Crystal; Space group; System; Functional; Result; lab value
AgInTe2O8; C2/m, #12; (001) plane strained biaxially by +1.5%; hybrid DFT (HSE06); "calculated smallest direct gap 2.008 eV; energy relative to the unstrained cell 1.830 meV/atom; mean in-plane stress, positive in tension 1.122 GPa"; -
AlB4N5; Imm2, #44; +2% biaxial (001) strain at constant perpendicular cell length; HSEsol; calculated smallest direct gap 4.547 eV; -
Mg2SeTe; P3m1, #156; strained +6.75% in shear between [0001] and [1-100]; hybrid DFT (HSE06); calculated smallest direct gap 2.601 eV; -
yttrium orthoniobate; C2/m, #12; -; HISS; calculated smallest direct gap 6.338 eV; YNbO4 (monoclinic fergusonite, C2/c): band gap = 4.55 eV (powder, UV-vis diffuse reflectance)
Li5AgH4At2; C222; -; DFT (PBEsol); calculated smallest direct gap 1.517 eV; -
AlBN2; Cm, #8; at 4.5 GPa; mTASK; calculated smallest direct gap 5.325 eV; -
HfSi2C3; P3m1, #156; -; hybrid DFT (HSE06); calculated smallest direct gap 1.789 eV; -
spinel cadmium indium oxide; Fd-3m, #227; (111) plane strained biaxially by +2.4%; DFT (r2SCAN); calculated smallest direct gap 1.466 eV; -
xenotime-type lutetium(III) phosphate; -; at 16 GPa; hybrid DFT (HSE06); calculated smallest direct gap 8.725 eV; LuPO4 (I41/amd) at ambient pressure: band gap = 8.27 eV (approximate value)
Zn4SSe3; P3m1, #156; at 6 GPa; hybrid DFT (HSE06); calculated smallest direct gap 2.775 eV; -
Pb3Sn2Se2Te3; Imm2; -; DFT (r2SCAN); calculated smallest direct gap 0.297 eV; -
hafnium tin titanium oxide Hf2SnTiO8; Cmm2, #35; -; WC; calculated smallest direct gap 2.205 eV; -
Cu2CdSnSSe3; Cm; +2% uniaxial strain along [010]; hybrid DFT (HSE06); "calculated smallest direct gap 0.774 eV; energy relative to the unstrained cell 2.025 meV/atom; uniaxial stress, positive in tension 1.371 GPa"; -
BeZn4S3Te2; R3m, #160; (10-10) plane strained biaxially by -2%; hybrid DFT (HSE06); "calculated smallest direct gap 1.341 eV; energy relative to the unstrained cell 6.239 meV/atom; mean in-plane stress, positive in tension -2.208 GPa"; -
Ga2Al3As4P; R3m, #160; -; DFT (r2SCAN); calculated smallest direct gap 1.696 eV; -
lead cadmium tin selenide PbCdSnSe3; P3m1, #156; -; hybrid DFT (HSE06); "calculated smallest direct gap 0.678 eV; hole mass (harmonic mean over directions) 0.377 m_e; shear modulus (Hill average) 20.63 GPa; Young's modulus (Hill average) 55.13 GPa; elastic constant C11 84.56 GPa; elastic constant C12 44.43 GPa"; -